First-principles data

Calculations on NaCo4F13 (I-4, no. 82) with PBE+U yield a maximum spin magnetic moment on a single atom of 3.190 Bohr magnetons.
Calculations on MnAs2O6 (P-31m, no. 162) (collinear up-up-down state) with MS1 yield a maximum spin magnetic moment on a single atom of 4.600 Bohr magnetons and an energy difference ΔE with respect to the FM-initialised solution of -5.873 meV per Mn atom.
Calculations on VB2F8 (C2/m, no. 12) with rev-vdW-DF2 yield a maximum spin magnetic moment on a single atom of 2.695 Bohr magnetons.
With HISS, we obtain for V2TiReS8 (Pmm2, no. 25) a maximum spin magnetic moment on a single atom of 1.112 Bohr magnetons.
Calculations on H4MnO2Cl2 (C2/m) (+1.5% uniaxial strain along [001]) with r2SCAN (remark: not the ground state) yield a maximum spin magnetic moment on a single atom of 4.557 Bohr magnetons, a strain energy Es of 0.199 meV/atom and a uniaxial stress σ (positive in tension) of 0.543 GPa.
Calculations on TlAgMnSnBr6 (R3, no. 146) with WC yield a maximum spin magnetic moment on a single atom of 4.378 Bohr magnetons.
Calculations on Sr3MgFe2O9 (P-3m1, no. 164) (cell parameters taken from Ba3MgFe2O9) with PBEsol yield a maximum spin magnetic moment on a single atom of 2.291 Bohr magnetons.
With r2SCAN, we obtain for Li2FeGaF7 (Imma, no. 74) a maximum spin magnetic moment on a single atom of 3.690 Bohr magnetons.
Calculations on Ag2FeSnS4 (Fmm2, no. 42) ((001)-plane biaxial strain: -1%) with r2SCAN yield a maximum spin magnetic moment on a single atom of 3.276 Bohr magnetons.
With r2SCAN, we obtain for Fe2Cr3O12 (P21/c, no. 14) (cell parameters taken from Fe2Se3O12) a maximum spin magnetic moment on a single atom of 3.956 Bohr magnetons.
Calculations on Cu2MnSiSSe3 (Cm, no. 8) with PBEsol+U yield a maximum spin magnetic moment on a single atom of 4.529 Bohr magnetons.
With r²SCAN+rVV10, we obtain for BiFeO3 (P4mm) (+2.4% uniaxial strain along [110]) a maximum spin magnetic moment on a single atom of 3.939 Bohr magnetons, a strain energy Es of 4.385 meV/atom and a uniaxial stress σ (positive in tension) of 4.580 GPa. As measured, BiFeO3 (R3c) has an ordered moment of 3.9 μB (for Fe, give or take 0.2, including the spin that spreads onto neighbouring oxygen, at 5 K, by inelastic neutron scattering, on a single crystal).
With HSE06, we obtain for LiMnIrO6 (P-31c, no. 163) (remark: doubtful) a maximum spin magnetic moment on a single atom of 2.852 Bohr magnetons.
With r2SCAN, we obtain for weberite-type Gd3NbO7 (C2221, no. 20) (+4.5% shear deformation between [010] and [100]) a maximum spin magnetic moment on a single atom of 6.750 Bohr magnetons.
Calculations on CrPd6Zn (P4/mmm, no. 123) (120° spin-spiral state) with PBEsol yield a maximum spin magnetic moment on a single atom of 2.502 Bohr magnetons.
With PBEsol, we obtain for RbCoO6Br (P312, no. 149) (cell parameters taken from RbCoO6I) a maximum spin magnetic moment on a single atom of 0.667 Bohr magnetons.